Boltzmann equation in PET-MAD, on a structure that the potential relaxed and DFT didn't gives strontium magnesium iodide (SrMgI4) (Pnma) (temperature: 300) an off-diagonal share of the lattice thermal conductivity at room temperature in an MLIP-based BTE calculation of 40.39 %, a relative contribution of four-phonon processes to the scattering of heat-carrying modes at room temperature, from the Boltzmann transport equation with a machine-learned potential of 23.8 %, a thermal-conductivity-weighted median phonon mean free path at room temperature from the BTE with a machine-learning interatomic potential of 1.6 nm, a lattice thermal conductivity along the a axis at room temperature from the Boltzmann transport equation with a machine learning interatomic potential of 0.22 W/(m K), a κ_lat along the b axis at room temperature from the phonon Boltzmann equation with a machine-learned potential of 0.29 W/(m K) and a c-axis κ_lat at room temperature from Boltzmann transport with a machine-learned force field of 0.22 W/(m K).

r2SCAN+rVV10 predicts that intermetallic ZnGaAl2 (R-3m) has a mean atomic volume of 15.9 Å³ per atom.

r2SCAN gives Sc4Zr3Ge2N10 (P-3m1) a mean atomic volume of 11.8 Å³ per atom.

In the lab, ScH2 (Fm-3m) shows a volume of 9.12 Å³/atom (diffraction). r2SCAN predicts that fluorite-type ScH2 has a mean atomic volume of 9.0 Å³ per atom.

r2SCAN+U predicts that MgMnTeO6 (P312) has a shear elastic modulus of 78 GPa and a Young modulus of 196 GPa.

r2SCAN+rVV10 predicts that Tl5IBr8 (I-4) has a heat of formation of -0.68 eV/atom.

r2SCAN gives thorium nickel silicide (ThNiSi) (P6_3/mmc) a shear elastic modulus of 43.7 GPa and a Young modulus of 118 GPa.

Experiment gives BiTe (P-3m1) a formation enthalpy of -34 kJ/mol (298 K, EMF of concentration cells). r2SCAN+rVV10 predicts that tsumoite (BiTe) has a heat of formation of -0.23 eV/atom.

r2SCAN gives W3Si2O13 (R-3) a bulk elastic modulus of 46 GPa.

r2SCAN+U gives nickel molybdenum oxide (NiMoO4) (Cmcm) a magnetic moment per atom of 0.00 μB/atom.

In experiments on BaTiO3 (P4mm), the smallest direct gap is 3.13 eV (tetragonal, single crystal, 298 K, from k^2 extrapolation, optical absorption edge) and the band gap is 3.3 eV (perovskite, approximate). HSE06 predicts that tetragonal perovskite BaTiO3 has a computed minimum vertical gap between the valence and conduction bands of 3.69 eV and a computed band-gap energy (incl. SOC) of 3.31 eV.

HSE06 gives InGaAsP (I2_12_12_1) a magnetic moment per atom of 0.00 μB/atom.

r2SCAN predicts that lithium cobalt arsenide (LiCoAs) (P4/nmm) has a mean atomic volume of 14.3 Å³ per atom.

r2SCAN gives LiCuMn5Te8 (P3m1) a heat of formation of -0.46 eV/atom.

PBEsol gives intermetallic NdZn3Pb (I4mm) a heat of formation of -0.29 eV/atom.

r2SCAN with independent particles and HSE06's gap gives calcium hafnium oxide (Ca2Hf5O12) (P1) an Abbe number (νd) of 48.8, a spread of the absorption onset energy E_onset between polarisations of 0.06 eV, an electronic contribution to the relative permittivity at the independent-particle level of 3.92 and an optical absorption coefficient α at 589 nm of 0.00 per μm.

r2SCAN predicts that hafnium titanium oxide (Hf7TiO16) (P-4m2) has a total (electronic + ionic) dielectric constant of 33.5.

r2SCAN predicts that the (110) surface of CuZn2GaSe4 (I-4) has a γ_surf of 0.54 J m⁻².

anisotropic Eliashberg theory in r2SCAN gives Y4Se3S (Cmmm) an anisotropic Eliashberg Tc with the r2SCAN functional (incl. SOC correction, if any) of 1.2 K.

r2SCAN, for the best-conducting or the mean polarisation gives barium strontium hafnium nitride (BaSr2Hf6N9) (P-31m) an energy ħω_pl of the lowest plasma resonance (highest-conductivity or mean polarisation) of 1.84 eV.

HSE06 gives Pb2FeRuO6 (I4mm) a magnetic moment per atom of 0.00 μB/atom.

phonons alone in r2SCAN, at 300 K gives intermetallic LiCaZn12 (Fm-3c) (spin-orbit: if heavy) a phonon-limited electrical resistivity at room temperature (r2SCAN, including any spin-orbit correction) of 23.41 μΩ-cm and an electron mean free path λ at room temperature (r2SCAN, with any SOC correction) of 13.7 nm.

In the lab, ScSb (Fm-3m) shows a volume of 25.14 Å³/atom (diffraction). HSE06+D3 gives scandium antimonide (ScSb) (F-43m) a mean atomic volume of 34.0 Å³ per atom.

HSE06 gives GaSiPN4 (R-3) a computed energy gap of 5.65 eV.